Q: What does r2SCAN+rVV10 give for MgCdSSe [Pmm2]?
A: The formation energy is -1.16 eV per atom.

Q: What does PET-MAD-S 1.6 (machine-learned potential) give for HfVN2 [#174]?
A: The lowest optical phonon at the zone centre (negative if imaginary) is 133.0 cm⁻¹.

Q: What does DFT-PBEsol give for RuPt2Al4 [R-3m] (+1% uniaxial strain along [0001])?
A: The lowest optical phonon at the zone centre (negative if imaginary) is 93.27 cm⁻¹.

Task: estimate the DFT (r2SCAN) result for Y3CuZn2Al3 [#189].
Answer: phonon-limited resistivity at 300 K 65.2 μΩ cm

Q: What does DFT (r2SCAN) give for Cd3ZnS2Te2 [P3m1] (at 6 GPa)?
A: The lowest optical phonon at the zone centre (negative if imaginary) is 10.90 cm⁻¹.

Task: estimate the DFT-PBEsol result for KGaO2 [#33].
Answer: bulk modulus 65 GPa

Task: estimate the AM05 result for KSrCO3F [P-6m2] (-2% biaxial strain in the (0001) plane).
Answer: calculated band gap 4.33 eV
Measurements on unstrained KSrCO3F (P-6m2) find an optical gap of 6.36 eV (single crystal, UV transmission cut-off wavelength).

Q: What does hybrid DFT (HSE06) give for ordered AlP0.25Sb0.75 [#121] (on the lattice of Al4AsSb3)?
A: The calculated smallest direct gap is 1.682 eV.

Q: What does DFT (r2SCAN) give for Ga2Al2N3P [Cmm2] (remark: without LO-TO splitting)?
A: The highest zone-center phonon is 609 cm⁻¹.

Task: estimate the revTPSS result for LaNi3Si [#99] (remark: doubtful: it includes the strain energy of another functional's geometry).
Answer: formation energy -0.50 eV per atom

Task: estimate the DFT (r2SCAN) result for TaO [P4/nmm].
Answer: density 14.24 g/cm³, mean distance to the nearest neighbour 2.192 Å, lattice constant a 2.856 Å, lattice constant c 5.632 Å and mean distance from the Ta site to its 6 nearest neighbours 2.338 Å

Q: What does DFT (r2SCAN) give for HfGeO4 [#65] (+1% biaxial strain in the (001) plane)?
A: The volume is 11.1 Å³ per atom.
In experiments on unstrained HfGeO4 (I41/a), the volume is 10.34 Å³/atom (diffraction).

Task: estimate the HSEsol result for MnCo2Pb [#225] (remark: doubtful).
Answer: volume 15.3 Å³ per atom

Task: estimate the hybrid DFT (HSE06) result for ScPdPtSn [#216] (remark: without LO-TO splitting).
Answer: highest zone-center phonon 215 cm⁻¹

Q: What does hybrid DFT (HSE06) give for ordered Ga0.5Al0.5BAs2 [#38]?
A: The calculated smallest direct gap is 1.408 eV.

Task: estimate the DFT (r2SCAN) result for AgNiIn3 [#156].
Answer: resistivity times mean free path, ρλ (along c) 21.88 10⁻¹⁶ Ω m²